Calculated properties

At the r²SCAN level, orthorhombic RbNa2H3 (space group Immm) shows a Rb 4p orbital occupancy per atom of 6.0, an occupied Rb 4p band center relative to the valence band maximum of -10.67 eV, a H 1s orbital occupancy per atom of 1.6 and an occupied H 1s band center relative to the valence band maximum of -0.94 eV.
According to r²SCAN, orthorhombic Y2HfCo2 (space group Immm) has a magnitude of the Co spin magnetic moment with spin-orbit coupling of 0.82 μ_B.
At the r2SCAN+rVV10 level, tetragonal AgGaSnSe4 (space group I-4) shows a shear modulus μ of 16.9 GPa, an elastic modulus of 43.5 GPa, a ν of 0.29, a D_calc of 5.49 g/cc, an inverse volume compressibility of 33.9 GPa and a universal anisotropy index A^U of 1.2. Measurements on AgGaSnSe4 (tetragonal) find a density of 5.419 g/cm³ (calculated from X-ray cell).
At the r²SCAN level, tetragonal Ti5NbBi2 (space group P-4m2) shows a magnitude of the Ti spin magnetic moment with spin-orbit coupling of 0.67 μ_B and a spin contribution to the total magnetic moment with SOC of 4.53 μB per formula unit.
At the r²SCAN level, Cu3VSe4 (space group P-43m) shows an energy separation ΔE to the next valence band of 0.00 eV.
At the r2SCAN+U level, trigonal MgMnTeO6 (space group P312) shows a magnitude of the Mn spin magnetic moment with spin-orbit coupling of 2.59 μ_B.
At the r²SCAN level, tetragonal Ce2CuIn8 (space group P4/mmm) shows an atomic volume of 25 Å^3/atom.
According to r2SCAN+rVV10, triclinic HgC2NH2I2 (space group P-1) has a hole effective mass at 18° from the normal to the ac plane of 1.2 m_0, a hole effective mass mh* at 25° to the [1−10] axis of 1.9 m_0 and a m* of holes at 13° from the c-axis of 8.2 m_0.
According to r²SCAN, hexagonal TiNi4Pt (space group P6/mmm) has an E_form of -0.3 eV per atom.
At the r2SCAN+rVV10 level, TaTe2Cl6 (space group P-1) shows an atomic volume of 28 Å^3/atom. Measurements on TaTe2Cl6 (P-1) find a volume of 28.74 Å³/atom (diffraction).
According to r²SCAN, orthorhombic LaScNi2Al4 (space group Amm2) has an E_form of -0.6 eV per atom.
At the r²SCAN level, monoclinic Ba2YAg5S6 (space group C2/m) shows a bulk modulus K of 58 GPa.